Calculated properties

With PBEsol, we obtain for the (001) surface of Sn$_{3}$Ge (#15) (4.0 Å thick film) (remark: doubtful) a density of electronic states g(E) within roughly 0.2 eV on either side of the Fermi level of 0.121 states/eV per atom.
Calculations on Ta$_{2}$AsP (#44) with SCAN yield a density of electronic states g(E) within roughly 0.4 eV on either side of the Fermi level of 0.175 states/eV per atom.
With PBE, we obtain for a Hf-on-Bi substitution ($\mathrm{Hf_{Bi}}$) in Bi$_{2}$O$_{2}$Se (#139) (substitution level 1/10) a unit cell dimension a of 3.934 Å, a c-axis length of 12.20 Å, a mean distance between the dopant and its 4 nearest neighbours of 2.079 Å and a volume change per atom of -1.308 %.
With PBEsol, we obtain for the (10$\bar{1}$0) surface of CoAg (#194) (9.2 Å thick film) a work function φ of 4.8 eV.
With r2SCAN, we obtain for FeGa (#221) a mean atomic volume of 13 Å^3/atom. When FeGa (R-3m) is measured, the volume is 13.33 Å³/atom (diffraction).
Calculations on the (001) surface of rock-salt AlAs (15.8 Å thick film) with PBEsol yield a work function φ of 4.7 eV.
With PBEsol, we obtain for the (11$\bar{2}$0) surface of HfN (#186) (3.5 Å thick film) a work function φ of 3.6 eV. In experiments on HfN (Fm-3m), the work function is 3.7 eV.
Calculations on the (110) surface of L10 FePt (P4/mmm) (11.4 Å film) with PBEsol (remark: doubtful) yield a spin polarisation near the Fermi level of -59.77 %.
Calculations on Sc$_{2}$Nb$_{2}$AlGa$_{3}$Sb$_{4}$ (#8) with MACE-MPA-0 (machine-learned potential) yield an enthalpy of formation of -0.3 eV per atom.
Calculations on the (110) surface of diamond (C) (20.1 Å slab, dangling bonds saturated with H) with PBEsol yield a calculated bandgap energy of 2.0 eV. Experimentally, bulk C (diamond, Fd-3m) has a band gap of 5.5 eV (298 K).
With PBE, we obtain for HfMoN$_{2}$ (#187) a density of electronic states g(E) within roughly 0.4 eV on either side of the Fermi level of 0.529 states/eV per atom.
With PET-OMat-S (machine-learned potential), we obtain for Ag$_{5}$HgSn$_{2}$ (#6) an isotropic shear modulus μ (Hill approximation) of 12.93 GPa, a polycrystalline Young's modulus (Hill) of 36.30 GPa and a ν$_{VRH}$ of 0.404.
With PBEsol, we obtain for Cd$_{3}$SSe$_{2}$ (#164) a unit cell dimension a of 3.928 Å and a c-axis length of 9.648 Å.
With SevenNet-l3i5 (machine-learned potential), we obtain for Ba$_{2}$SrZr$_{2}$Nb$_{2}$O$_{12}$ (#166) (remark: doubtful: the cell and its end members may not have kept one structure) a ΔH$_{mix}$ relative to Sr$_{3}$Zr$_{2}$Nb$_{2}$O$_{12}$ (R$\bar{3}$m) and Ba$_{3}$Zr$_{2}$Nb$_{2}$O$_{12}$ (R$\bar{3}$m) of -2.090 meV/atom.
Calculations on the (100) surface of BaTeS$_{2}$ (#113) (7.2 Å thick film) with PBEsol yield a conduction band minimum below the vacuum level of 4.2 eV.
Calculations on the (100) surface of Cd$_{2}$ZnSSe$_{2}$ (#119) (6.3 Å thick film) with PBE yield a conduction band minimum below the vacuum level of 4.1 eV.
Calculations on HgLi$_{3}$ (#225) with PBE yield a unit cell dimension a of 6.532 Å, a mass density of 5.276 g cm⁻³, a mean distance to the closest neighbouring atom of 2.829 Å and an average distance from Hg to its 8 nearest neighbors of 2.829 Å. As measured, HgLi3 (Fm-3m) has a = 6.548 Å (cubic, cell of 16 atoms).
Calculations on a neutral Ir vacancy in IrSi (P213) (32-atom cell, Ir-rich) with PBEsol (remark: doubtful) yield an E$_{f}$ of 1.3 eV.
Calculations on the (010) surface of GaAlN$_{2}$ (#8) (4.8 Å thick film) with PBE yield an IP of 5.5 eV.
Calculations on the (100) surface of YFe2Si2 (I4/mmm) (7.8 Å film) with PBE (remark: doubtful: it includes the strain energy of another functional's geometry) yield a γ$_{surf}$ of 2.3 J/m2.
With rev-vdW-DF2, we obtain for the (001) surface of osbornite (TiN) (14.9 Å thick film) a work function φ of 3.2 eV. Experiment gives TiN (Fm-3m) a work function of 3.75 eV.
With r2SCAN, we obtain for the (001) surface of rock-salt CaSe (11.8 Å thick film) a conduction band minimum below the vacuum level of 2.3 eV. Experiment gives CaSe (Fm-3m) an electron affinity of 2.32 eV (temperature dependence of conductivity and thermionic emission).
Calculations on the (001) surface of CoCu$_{3}$ (#63) (7.0 Å thick film) with PBE (remark: doubtful: it includes the strain energy of another functional's geometry) yield a γ$_{surf}$ of 2.0 J/m2.
Calculations on Na$_{2}$LiGa$_{3}$S$_{3}$Se$_{3}$ (#157) with PBE yield an isotropic shear modulus μ (Hill approximation) of 20.84 GPa, a polycrystalline Young's modulus (Hill) of 53.95 GPa, a frequency of the highest optical mode at Γ in the computed cell of 294.6 cm-1, a ΔH$_{mix}$ relative to LiGaSSe (P3m1) and NaGaSSe (P3m1) of 10.25 meV/atom, a ν$_{VRH}$ of 0.294 and an aggregate compressional wave velocity V$_{P}$ of 4.175 km/s.
With PBE, we obtain for the (11$\bar{2}$0) surface of hexagonal close-packed Pt (5.5 Å thick film) a γ$_{surf}$ of 1.8 J/m2. As measured, Pt (Fm-3m) has a mean surface energy of 2.28 J/m² (solid at melting point).
With optB88-vdW, we obtain for the (110) surface of HfSnS$_{4}$ (#74) (5.1 Å thick film) a calculated smallest direct gap of 1.292 eV.
Calculations on the (10-11) surface of hexagonal La2O2S (P-3m1) (9.3 Å film) with LDA yield an IP of 5.0 eV.
With r2SCAN, we obtain for In substituting for Sn (site 2 of 4) in Sn2Ge2C (Cm) (8.33% In) a density of electronic states g(E) within roughly 0.4 eV on either side of the Fermi level of 0.107 states/eV per atom.
With LDA, we obtain for Bi$_{2}$Sb$_{2}$Se$_{3}$STe$_{2}$ (#6) an enthalpy of formation of -0.2 eV per atom.
With PBE, we obtain for a neutral Nb vacancy defect ($\mathrm{v_{Nb}}$) in NbMoGe$_{4}$ (#26) (calculated in a cell of 24 atoms) a density of electronic states g(E) within roughly 0.4 eV on either side of the Fermi level of 0.389 states/eV per atom.
Calculations on a sheet of InSe (R3m) (1 layer) with PET-OMAD-S+D3(BJ) (machine-learned potential) yield a cleaving energy of 0.5 J/m2.
Calculations on Sb2SeTe2 (R3m) with PET-OMAD-S+D3(BJ) (machine-learned potential) yield a mean atomic volume of 28 Å^3/atom. Measurements on Sb2SeTe2 (R-3m) find a volume of 30.32 Å³/atom (302 K, diffraction).